Calculated properties

HSE predicts that Cs2Bi2ZrO6 (cesium bismuth zirconium oxide) (No. 166) has a calculated electronic band gap of 4.41 eV.

r²SCAN gives InTiO3I (No. 148) a calculated electronic band gap of 2.29 eV.

r2SCAN+rVV10 gives ZnIn2Se4 (zinc indium selenide) (No. 160) a calculated electronic band gap of 0.32 eV. In experiments on ZnIn2Se4 (defect chalcopyrite, I-4), the band gap is 1.82 eV (photoelectric).

HSE gives RbC2O2 (No. 123) a calculated electronic band gap of 3.56 eV.

DD-RSH-CAM with spin-orbit coupling predicts that CaZn2P2 (calcium zinc phosphide) (No. 164) has a calculated electronic band gap of 1.60 eV.

HSE predicts that CsSrBr3 (Pnma) has a calculated electronic band gap of 5.75 eV.

an optimally tuned hybrid with spin-orbit coupling predicts that BaPbCl4 (barium lead chloride) (No. 141) has a calculated electronic band gap of 5.72 eV.

HSE predicts that CuZnSb (copper zinc antimonide) (No. 216) has a calculated electronic band gap of 0.00 eV.

HSE06+D3 gives ScAlSe3 (scandium aluminum selenide) (No. 40) a calculated electronic band gap of 2.32 eV.

r²SCAN predicts that the Mo-Pt compound MoPt (No. 123) has a calculated electronic band gap of 0.00 eV.

r2SCAN+rVV10 predicts that Sr2PtZnGe2 (strontium platinum zinc germanide) (No. 187) has a calculated electronic band gap of 0.00 eV.

r²SCAN predicts that Cr3Si-type triniobium aluminide has a calculated electronic band gap of 0.00 eV. In experiments on it, the band gap is 0 eV (a metal, no gap).

HSE gives CdGe2O5 (No. 2) a calculated electronic band gap of 3.61 eV.

HSE06+D3 gives 4H-SnSe2 (P63mc) a calculated electronic band gap of 0.91 eV. As measured, SnSe2 (P-3m1) has a band gap of 1.2 eV (300 K, optical absorption).

r²SCAN gives Cs2Cu2TiSe4 (cesium copper titanium selenide) (No. 132) a calculated electronic band gap of 1.58 eV.

r²SCAN predicts that B2 YZn has a calculated electronic band gap of 0.00 eV. As measured, it has a band gap of 0 eV (a metal, no gap).